Calculated properties

the Ga3Al2P3Sb2 (100) surface (Imm2) (t_film = 4.0 Å) was studied in HISS (remark: doubtful: it includes the strain energy of another functional's geometry), where its surface energy per unit area equals 0.61 J m⁻². Within LDA, Ti2BN (Cmcm) is found to have a mean density of states in a window of roughly ±0.4 eV centred on EF of 0.387 states/eV per atom. A neutral Ge-on-Si antisite defect (site 1 of 5) in Ge2Si9C (Cm) (48-atom cell, μi = μi(pure element)) was studied in HSE06 (remark: doubtful: it includes the strain energy of another functional's geometry), where its E_f equals 0.23 eV. Within r2SCAN+rVV10, the V5Mo (110) surface (C2/m) (t_film = 11.0 Å) is found to have a mean density of states in a window of roughly ±0.2 eV centred on EF of 1.433 states/eV per atom. In the lab, SrGa2Te4 (I4/mcm) shows a band gap of 0.93 eV (powder, 295 K, diffuse reflectance). Within AM05, SrGa2Te4 (Cccm) is found to have a computed largest energy gap near the Fermi level of 0.552 eV and a computed E_LUMO − E_HOMO of 0.552 eV. A slab model of the (001) surface of Ta4NbC5 (slab thickness of about 9 Å) was studied in r2SCAN (remark: doubtful), where its mean density of states in a window of roughly ±0.2 eV centred on EF equals 0.266 states/eV per atom. the Hf2Te3 (010) surface (P2_1/m) (t_film = 9.7 Å) was studied in r2SCAN, where its surface energy per unit area equals 0.67 J m⁻². Within HSE06, an As substitutional on O (6-fold site) in Ba3SrNb2O9 (P-3m1) (1 out of 18) is found to have a computed E_LUMO − E_HOMO of 0.000 eV.